WSrBa2O6 (Fm-3m, #225); r²SCAN; static relative permittivity 91.6
ordered Hf0.5Zr0.25Ti0.25O2 (Cmm2, #35), -1.2% isotropic strain within the (001) plane; r²SCAN; static relative permittivity 54.0
ordered ZrPtGe0.5Sn0.5 (R3m, #160); r²SCAN; static relative permittivity 19.8
AuRbSeS2 (C2/c, #15); r²SCAN; static relative permittivity 7.8
HfTiN2O (I4mm), +1.6% biaxial strain in the (110) plane, other dimensions held; BLYP+U; static relative permittivity 29.9
ordered Sr0.5Ca0.5O (I41/amd, #141); r²SCAN; static relative permittivity 20.1
AlLuLa2O6 (R-3, #148); GGA-PBEsol; static relative permittivity 33.5
Ca2SiO4 (C2/c); r²SCAN; static relative permittivity 8.3
CdSrH2O2F2 (Pm, #6), constrained to the CaCdH2O2F2 lattice; GGA-PBEsol; static relative permittivity 8.1
BaKSF (P4/nmm, #129); DFT-LDA; static relative permittivity 11.9
Nb2CaO6 (C2/m, #12), +1% isotropic strain within the (001) plane; GGA-PBEsol; static relative permittivity 17.3 [measured: unstrained Nb2CaO6 (Pbcn): static permittivity 22.8 (298 K, component 11, at 5-500 kHz)]
ordered CaS0.25Se0.75 (Cmmm, #65), -3.6% isotropic strain within the (001) plane; r²SCAN; static relative permittivity 10.5
Cs3KLi2P2 (Pm); r²SCAN; static relative permittivity 14.7
ZrLi2Na2O4 (C2/m, #12); r²SCAN; static relative permittivity 10.9
CaTeO4 (P2/c); r²SCAN; static relative permittivity 10.4
hexagonal GeO2, +3% isotropic strain within the (0001) plane; DFT-LDA; static relative permittivity 6.5 [measured: unstrained GeO2 (P42/mnm): static permittivity 14.5 (single crystal, in the basal plane, infrared reflectance)]